Computed values

We ran DD-r²SCANH with spin-orbit coupling on RaBaSn2O6 (No. 123) and found that its theoretical energy gap is 3.24 eV.
When Sr2ZnN2 (I4/mmm) is calculated with r²SCAN+rVV10, the theoretical energy gap is 1.11 eV.
We ran HSE06 on CsGeCl3 (No. 36) and found that its theoretical energy gap is 2.36 eV.
We ran r2SCAN on Ta2NiH2 (No. 108) (spin-unpolarized) and found that its theoretical energy gap is 0.00 eV.
We ran an optimally tuned hybrid with spin-orbit coupling on AlSb (No. 216) and found that its theoretical energy gap is 1.66 eV. In experiments on it, the band gap is 1.6 eV (sphalerite, 298 K).
We ran HSE06 on Ba2PbTiO6 (No. 166) and found that its theoretical energy gap is 2.43 eV.
When LiCaN (No. 216) is calculated with HSE06, the theoretical energy gap is 3.36 eV.
When RbOs2P2 (No. 139) is calculated with r2SCAN, the theoretical energy gap is 0.00 eV.
We ran HSE06 on Tl2HgF2 (No. 139) and found that its theoretical energy gap is 2.21 eV.
When CaAl2Si2O8 (P21) is calculated with HSE06, the theoretical energy gap is 6.63 eV.
When ZnGeTeO6 (No. 149) is calculated with HSE06, the theoretical energy gap is 3.93 eV.
When BaSi2 (No. 160) is calculated with r2SCAN, the theoretical energy gap is 0.00 eV. When BaSi2 (Pnma) is measured, the band gap is 1.24 eV (diffuse reflectance).